Ru<sub>2</sub>TaZn in Fm-3m, no. 225 by r²SCAN → volume per atom 14.5 Å3/atom
BIrNi in Fdd2, no. 43 by r²SCAN → volume per atom 11.1 Å3/atom
Cu<sub>2</sub>MgO<sub>8</sub>P<sub>2</sub> in P1, no. 1 by r2SCAN+U+rVV10 → volume per atom 10.8 Å3/atom
AlLiPd<sub>6</sub> in Fm-3m, no. 225 by r²SCAN → volume per atom 14.4 Å3/atom
stillwellite (CeSiBO5) in P31 by r2SCAN+rVV10 → volume per atom 11.2 Å3/atom; vs observed: volume = 11.32 Å³/atom (diffraction)
B<sub>36</sub>CGe<sub>9</sub>Mg<sub>3</sub> in R3m, no. 160 by GGA-PBEsol → volume per atom 10.1 Å3/atom
Cd<sub>2</sub>SSe<sub>2</sub>Zn in Cmc2<sub>1</sub>, no. 36 by r²SCAN → volume per atom 25.4 Å3/atom
wurtzite TeZn by HSE → volume per atom 29.1 Å3/atom; vs observed: volume = 27.59 Å³/atom (diffraction)
RhY<sub>2</sub>Zr<sub>2</sub> in I4/mmm, no. 139 by r²SCAN → volume per atom 24.5 Å3/atom
Ag<sub>2</sub>BeSnTe<sub>4</sub> in I-4, no. 82 by r²SCAN → volume per atom 30.3 Å3/atom
Ba<sub>2</sub>HfO<sub>4</sub> in I4/mmm, no. 139 by r²SCAN → volume per atom 16.7 Å3/atom
CaGa<sub>2</sub>Li<sub>3</sub> in Cmcm, no. 63 by GGA-PBEsol → volume per atom 19.1 Å3/atom
O<sub>3</sub>PRb in Pna2<sub>1</sub>, no. 33 by HSE06+D3 → volume per atom 17.3 Å3/atom; vs observed: O3PRb (P21/c): volume = 16.50 Å³/atom (diffraction)
Ag<sub>5</sub>B<sub>3</sub> in I4/mcm, no. 140 by r²SCAN → volume per atom 13.2 Å3/atom
β-CrHgO<sub>4</sub> by HSE06+D3 → volume per atom 14.6 Å3/atom
Co<sub>4</sub>GeTc<sub>3</sub> in I4/mmm, no. 139 by r²SCAN → volume per atom 12.5 Å3/atom